Calculations on MgLaSn [P63/mmc] with DFT (PBEsol) yield a bulk modulus K of 55 GPa.
With SevenNet-0 (machine-learned potential), we obtain for the rubidium sodium telluride RbNaTe [P4/nmm, #129] (remark: doubtful: it relaxed to a cell whose proportions differ from the given one's by over 8%) a bulk modulus K of 14 GPa.
Calculations on SnPb2SiO8 [P2/m] with DFT (PBEsol) yield a bulk modulus K of 173 GPa.
With MACE-MPA-0 (machine-learned potential), we obtain for Zn4SSe2Te [Pmm2] a bulk modulus K of 53 GPa.
With HSE06+D3(BJ), we obtain for Ga2TeS4 [C2/m, #12] a bulk modulus K of 26 GPa.
In the lab, Ti3AlC (Pm-3m) shows a bulk modulus of 140.4 GPa (powder). With DFT (PBEsol), we obtain for the titanium aluminum carbide Ti3AlC [Pm-3m, #221] a bulk modulus K of 163 GPa.
With DFT (PBEsol), we obtain for Sc6AsP2Se3 [C2/m, #12] a bulk modulus K of 98 GPa.
With DFT (PBEsol), we obtain for BiGa2Rh4V4Sb [I-4, #82] a bulk modulus K of 163 GPa.
Measurements on CaF2 (Fm-3m) find a bulk modulus of 86 GPa (from single-crystal elastic constants). With AFQMC, we obtain for the calcium fluoride CaF2 [Fm-3m, #225] a bulk modulus K of 87 GPa.
With PET-MAD-S 1.6+D3(BJ) (machine-learned potential), we obtain for InGa2Al3Sb6 [P3m1] a bulk modulus K of 50 GPa.
Calculations on the zirconium hafnium nitride Zr2HfN [Immm, #71] with PET-MAD-S 1.6 (machine-learned potential) yield a bulk modulus K of 109 GPa.
With optB88-vdW, we obtain for ordered Hf0.5Ti0.5Te2 [P2/m, #10] a bulk modulus K of 30 GPa.
With DFT (PBEsol), we obtain for the magnesium mercury zinc sulfide MgHg2Zn3S6 [P3m1, #156] a bulk modulus K of 66 GPa.
With PET-MAD-S 1.6 (machine-learned potential), we obtain for ordered K0.5Li0.5TaO3 [Pmm2, #25] a bulk modulus K of 156 GPa.
With PET-MAD-S 1.6 (machine-learned potential), we obtain for the Ir-In compound Ir3In [Pm-3m, #221] a bulk modulus K of 231 GPa.
With DFT (PBEsol), we obtain for the titanium tantalum indium carbide TiTaInC [P-6m2, #187] a bulk modulus K of 167 GPa.
Calculations on Cu2MgGeTe4 [I-42m, #121] with PET-OMAD-S (machine-learned potential) yield a bulk modulus K of 49 GPa.
Calculations on the magnesium silicide MgSi [Pnma, #62] with DFT (PBEsol) yield a bulk modulus K of 65 GPa.
Calculations on the Y-Sc-Al compound Y4ScAl5 [P4/mmm, #123] with PET-OMat-S (machine-learned potential) yield a bulk modulus K of 66 GPa.
Calculations on Br4I3Cl [Imm2, #44] with r2SCAN+D3(BJ) (remark: doubtful: it relaxed to a cell whose proportions differ from the given one's by over 8%) yield a bulk modulus K of 10 GPa.
With PET-OMat-S (machine-learned potential), we obtain for the Ca-La-Ir compound CaLa2Ir [R3m, #160] a bulk modulus K of 24 GPa.
Calculations on TiCuPtAl [F-43m] with PET-OMat-S (machine-learned potential) yield a bulk modulus K of 160 GPa.
Calculations on W2ZrMoS8 [P3m1] with rVV10 yield a bulk modulus K of 54 GPa.
With HSE06+D3(BJ), we obtain for Hf2ZrS2Se4 [P3m1, #156] a bulk modulus K of 44 GPa.